Computed values

When Ca₂TiGeO₆ [R3] is calculated with DFT-HSE06, the net magnetization is 0.0 μB/atom.

We ran r²SCAN+rVV10 on Ra₃Ba₅Pb₄ intermetallic [Pm] and found that its bulk modulus is 21 GPa.

We ran DFT-r2SCAN on the iron molybdenum oxide Fe₂MoO₄ [Pma2] and found that its mass density is 5.87 g/cm^3, its decomposition energy (negative if stable) is 91 meV per atom, its atomization energy per atom is 5.39 eV/atom and its DOS at the Fermi level is 0.49 per eV per atom.

When PbCdIn2Te4 [I222] is calculated with r²SCAN+rVV10, the theoretical bandgap energy is 0.0 eV.

We ran r²SCAN+U on Li2CrO3 [C2/c] and found that its net magnetization is 0.0 μB/atom.

We ran DFT-r2SCAN on the sodium manganese aluminum hydride Na₂MnAlH₆ [Fm3̄m] (spin polarisation off) and found that its mass density is 2.64 g/cm^3 and its atomization energy per atom is 2.34 eV/atom.

We ran DFT-r2SCAN on the barium nickel cobalt oxide Ba₂NiCoO₅ [I4₁md] and found that its formation enthalpy is -1.9 eV/atom.

We ran DFT-r2SCAN on HfNiAu intermetallic [I4mm] and found that its formation enthalpy is -0.6 eV/atom.

We ran DFT-r2SCAN on Hf₂Zr intermetallic [Immm] and found that its formation enthalpy is 0.0 eV/atom.

We ran r²SCAN+U on the chromium vanadium tungsten oxide Cr₂VWO₈ [Imm2] and found that its net magnetization is 0.6 μB/atom.

When demicheleite-(Br) (BiSBr) [Pnma] is calculated with HSE06 with spin-orbit coupling, the HSE06 direct–fundamental gap difference including SOC is 0.05 eV and the Eg(HSE06) − Eg(HSE06+SOC) is 0.62 eV.

When the actinium silver oxide AcAgO₂ [R3̄m] is calculated with G0W0@r²SCAN, the lowest direct QP gap from one-shot GW starting from r2SCAN is 4.32 eV and the r2SCAN-based G0W0 direct–fundamental gap difference is 0.06 eV.

We ran DFT-r2SCAN on the barium palladium arsenide BaPdAs₂ [Cmcm] and found that its mass density is 5.75 g/cm^3, its decomposition energy (negative if stable) is 10 meV per atom and its atomization energy per atom is 3.88 eV/atom.

When K₂MgSiS₄ [P2₁] is calculated with DFT-HSE06, the theoretical bandgap energy is 4.7 eV.

When Y9Co2Zn8 [Cmmm] is calculated with DFT-r2SCAN, the net magnetization is 0.0 μB/atom.

We ran DFT-PBE on ordered In₀.₇₅Ga₀.₂₅S [P1] and found that its formation enthalpy is -0.5 eV/atom.

When the strontium rhodium copper phosphide SrRhCuP₂ [P4/nmm] is calculated with DFT-r2SCAN, the bulk modulus is 76 GPa.

When SrPdTl₂ intermetallic [Cmcm] is calculated with DFT-PBE, the cell volume per atom is 27 A^3/atom. In the lab, SrPdTl2 (Cmcm) shows a volume of 25.20 Å³/atom (273 K, diffraction).

When Th6FeGe3 [Immm] is calculated with DFT-r2SCAN, the formation enthalpy is -0.5 eV/atom.

When Li2Ba2Ir2O9 [C2] is calculated with DFT-r2SCAN, the net magnetization is 0.0 μB/atom.

We ran DFT-PBE on the sodium indium oxide Na₃InO₃ [C2/m] and found that its formation enthalpy is -1.4 eV/atom.

When GaSi₂As [I4̄2d] is calculated with DFT-HSE06, the theoretical bandgap energy is 1.0 eV.

When the cesium nickel oxide Cs₃NiO₃ [Amm2] is calculated with PBE0, the cell volume per atom is 25 A^3/atom.

When the palladium phosphide Pd₈P [P6̄2m] is calculated with DFT-PBEsol, the formation enthalpy is -0.1 eV/atom.